Calculations on rhombohedral Zr<sub>3</sub>TaC<sub>4</sub> (R-3m, no. 166) with DFT (r2SCAN) yield an a-axis length of 3.281 Å and a c lattice constant of 32.27 Å.

With DFT (r2SCAN), we obtain for Ge<sub>B</sub> (site 1 of 4) in monoclinic AlGaB<sub>4</sub>N<sub>6</sub> (Pm, no. 6) (1 in 8) an a-axis length of 4.894 Å, a lattice constant b of 2.829 Å, a c lattice constant of 6.932 Å, a doped-site bond distance d<sub>avg</sub>, averaged over the 4 nearest neighbours of 1.866 Å and a relative change in mean atomic volume of 6.304 %.

With DFT-PBE, we obtain for MgAl (R-3m) an a-axis length of 3.031 Å, a c lattice constant of 14.69 Å, a ρ<sub>calc</sub> of 2.186 g/cc, an average nearest-neighbor distance ⟨d<sub>NN</sub>⟩ of 3.009 Å and a shortest interatomic distance of 3.009 Å.

Calculations on InGaSSe (R3m) with PBE+D3(BJ) yield an a-axis length of 3.802 Å and a c lattice constant of 24.17 Å.

With DFT-PBEsol, we obtain for Cl substituting for O in Cu2O (Pn-3m) (1 in 8) an a-axis length of 4.319 Å, a doped-site bond distance d<sub>avg</sub>, averaged over the 4 nearest neighbours of 2.159 Å and a relative change in mean atomic volume of 6.958 %.

Calculations on Mo<sub>Nb</sub> (site 1 of 2) in monoclinic ordered Ta<sub>0.5</sub>Nb<sub>0.5</sub>P (Cm, no. 8) (25% Mo) with DFT-PBE yield an a-axis length of 11.83 Å, a lattice constant b of 3.327 Å, a c lattice constant of 6.667 Å, a doped-site bond distance d<sub>avg</sub>, averaged over the 6 nearest neighbours of 2.508 Å and a relative change in mean atomic volume of -1.274 %.

Calculations on ZrTiNbN3 (P3m1) with DFT-PBEsol yield an a-axis length of 3.097 Å, a c lattice constant of 7.598 Å, a ρ<sub>calc</sub> of 7.208 g/cc, an average nearest-neighbor distance ⟨d<sub>NN</sub>⟩ of 2.170 Å and a shortest interatomic distance of 2.121 Å.

Calculations on Hf substituting for Sc in KScO2 (R-3m) (14.3% Hf) with DFT-PBEsol yield an a-axis length of 3.204 Å, a c lattice constant of 18.18 Å, a doped-site bond distance d<sub>avg</sub>, averaged over the 6 nearest neighbours of 2.113 Å and a relative change in mean atomic volume of 0.545 %.

Calculations on Ge<sub>Bi</sub> in half-Heusler MgCuBi (F-43m, no. 216) (1 in 8) with DFT-PBEsol yield an a-axis length of 6.274 Å, a doped-site bond distance d<sub>avg</sub>, averaged over the 4 nearest neighbours of 2.571 Å and a relative change in mean atomic volume of -2.859 %.

Calculations on rutile zinc difluoride with DFT-PBEsol yield an a-axis length of 4.721 Å, a c lattice constant of 3.139 Å, a ρ<sub>calc</sub> of 4.909 g/cc, an average nearest-neighbor distance ⟨d<sub>NN</sub>⟩ of 2.028 Å and a mean Zn–neighbor distance (6 nearest neighbors) of 2.039 Å. Experimentally, ZnF2 (P42/mnm) has a = 4.703, c = 3.133 Å (tetragonal) and a density of 4.9 g/cm³ (tetragonal).

With DFT-PBE, we obtain for Pt5Pd2NiSi8 (Pm) an a-axis length of 5.994 Å, a lattice constant b of 3.570 Å, a c lattice constant of 11.16 Å and a lattice angle β of the conventional cell of 90.02 deg.

With DFT (LDA), we obtain for Pb substituting for Cu in chalcopyrite CuGaSe2 (I-42d) (under +0.75% of biaxial strain in the (001) plane, 1 in 8) an a-axis length of 5.566 Å, a c lattice constant of 11.23 Å, a doped-site bond distance d<sub>avg</sub>, averaged over the 4 nearest neighbours of 2.855 Å and a relative change in mean atomic volume of 3.351 %.

Calculations on 2H-gallium(III) phosphide with DFT-PBE yield an a-axis length of 3.882 Å, a c lattice constant of 6.396 Å, a ρ<sub>calc</sub> of 4.007 g/cc, an average nearest-neighbor distance ⟨d<sub>NN</sub>⟩ of 2.381 Å and a shortest interatomic distance of 2.381 Å. Experiment gives GaP (P63mc) a = 3.842, c = 6.335 Å (nanostructure, synchrotron X-ray diffraction). Experiment gives GaP (cubic, F-43m) a density of 4.138 g/cm³ (300 K).

Calculations on Nb (Im-3m) with DFT-PBE yield an a-axis length of 3.306 Å, a ρ<sub>calc</sub> of 8.542 g/cc, an average nearest-neighbor distance ⟨d<sub>NN</sub>⟩ of 2.863 Å and a shortest interatomic distance of 2.863 Å. When Nb (Im-3m) is measured, a = 3.301 Å (bcc, 298 K) and the density is 8.57 g/cm³ (cubic, 298 K).

Calculations on an atomically thin sheet of PtSe<sub>2</sub> (platinum diselenide) with DFT-PBE yield an a-axis length of 3.748 Å, an average nearest-neighbor distance ⟨d<sub>NN</sub>⟩ of 2.529 Å, an out-of-plane distance between the outermost atoms of 2.616 Å and a mean Pt–neighbor distance (6 nearest neighbors) of 2.529 Å.

With DFT-PBEsol, we obtain for trigonal InGaAlP<sub>3</sub> (P3m1, no. 156) an a-axis length of 3.956 Å and a c lattice constant of 9.703 Å.

Calculations on TiTaNbSi6 (P2) with DFT (r2SCAN) yield an a-axis length of 4.769 Å, a lattice constant b of 6.563 Å, a c lattice constant of 4.752 Å, a ρ<sub>calc</sub> of 6.313 g/cc, an average nearest-neighbor distance ⟨d<sub>NN</sub>⟩ of 2.560 Å and a mean Nb–neighbor distance (10 nearest neighbors) of 2.694 Å.

Calculations on vanadium on the tin site in trigonal SnZrS<sub>2</sub>Se<sub>2</sub> (P3m1, no. 156) (1 in 4) with r2SCAN+D3(BJ) yield an a-axis length of 3.718 Å, a c lattice constant of 11.95 Å, a doped-site bond distance d<sub>avg</sub>, averaged over the 6 nearest neighbours of 2.495 Å and a relative change in mean atomic volume of -2.058 %.

Calculations on wolframite-type manganese molybdate with DFT-PBEsol yield an a-axis length of 4.649 Å, a lattice constant b of 5.630 Å and a c lattice constant of 4.926 Å.

Calculations on rhombohedral ScIn<sub>3</sub>AlN<sub>5</sub> (R3m, no. 160) with DFT (r2SCAN) yield an a-axis length of 3.428 Å and a c lattice constant of 42.25 Å.

Calculations on CdCl2-type nickel(II) iodide with rev-vdW-DF2 yield an a-axis length of 3.922 Å and a c lattice constant of 18.94 Å. In experiments on it, a = 3.927 Å (CdCl2 type).

Calculations on 4H-SnSe2 (P63mc) (under -3% of biaxial strain in the (0001) plane) with PBE+D3(BJ) yield an a-axis length of 3.724 Å and a c lattice constant of 12.33 Å.

Calculations on Cd2TiSnO6 (R3) with DFT-PBEsol yield an a-axis length of 5.380 Å and a c lattice constant of 14.88 Å.

Calculations on orthorhombic Nb<sub>3</sub>AsP<sub>2</sub> (Imm2, no. 44) with DFT (r2SCAN) yield an a-axis length of 3.373 Å, a lattice constant b of 10.14 Å and a c lattice constant of 11.54 Å.

Calculations on Au<sub>Hg</sub> in cubic HgTe (mercuric telluride) (F-43m, no. 216) (1 in 16) with DFT-PBEsol yield an a-axis length of 6.500 Å, a doped-site bond distance d<sub>avg</sub>, averaged over the 4 nearest neighbours of 2.701 Å and a relative change in mean atomic volume of -1.165 %.

Calculations on Ge<sub>Tl</sub> in rhombohedral Tl<sub>3</sub>AsSe<sub>3</sub> (thallium arsenic selenide) (R3m, no. 160) (1 in 12) with DFT (r2SCAN) yield an a-axis length of 9.981 Å, a c lattice constant of 7.316 Å, a doped-site bond distance d<sub>avg</sub>, averaged over the 3 nearest neighbours of 2.564 Å and a relative change in mean atomic volume of -1.402 %.

With DFT-PBEsol, we obtain for orthorhombic HfPdSi (Pnma, no. 62) an a-axis length of 6.531 Å, a lattice constant b of 3.842 Å and a c lattice constant of 7.523 Å. In experiments on it, a = 6.57, b = 3.874, c = 7.565 Å (diffraction, on the paper's own axes).

Calculations on Sb<sub>In</sub> in rock-salt indium monoselenide (Fm-3m, no. 225) (1 in 16) with DFT-PBE yield an a-axis length of 5.935 Å, a doped-site bond distance d<sub>avg</sub>, averaged over the 6 nearest neighbours of 2.939 Å and a relative change in mean atomic volume of 0.762 %.

With DFT-PBEsol, we obtain for Pb substituting for Al (next to 4 As) in Al3InPAs3 (Pm) (1 in 12) an a-axis length of 6.713 Å, a lattice constant b of 4.065 Å, a c lattice constant of 7.023 Å, a doped-site bond distance d<sub>avg</sub>, averaged over the 4 nearest neighbours of 2.740 Å and a relative change in mean atomic volume of 2.455 %.

Calculations on Si substituting for Ge (next to 4 Ce, 1 Ge, 2 Lu and 2 Mg) in MgCeLuGe2 (No. 65) (x_Si = 25%) with DFT-PBEsol yield an a-axis length of 9.989 Å, a lattice constant b of 10.27 Å, a c lattice constant of 4.205 Å, a doped-site bond distance d<sub>avg</sub>, averaged over the 9 nearest neighbours of 2.902 Å and a relative change in mean atomic volume of -0.862 %.

Calculations on monoclinic HfSn<sub>2</sub>S<sub>5</sub>Se (Cm, no. 8) with PBE+D3(BJ) yield an a-axis length of 13.41 Å, a lattice constant b of 3.668 Å, a c lattice constant of 8.717 Å, a ρ<sub>calc</sub> of 5.242 g/cc, an average nearest-neighbor distance ⟨d<sub>NN</sub>⟩ of 2.569 Å and a lattice angle β of the conventional cell of 104.4 deg.

Calculations on Ru (Fm-3m) with DFT (LDA) yield an a-axis length of 3.750 Å, a ρ<sub>calc</sub> of 12.73 g/cc, an average nearest-neighbor distance ⟨d<sub>NN</sub>⟩ of 2.652 Å and a shortest interatomic distance of 2.652 Å. When Ru (hcp, P63/mmc) is measured, the density is 12.41 g/cm³ (298 K, uncertain).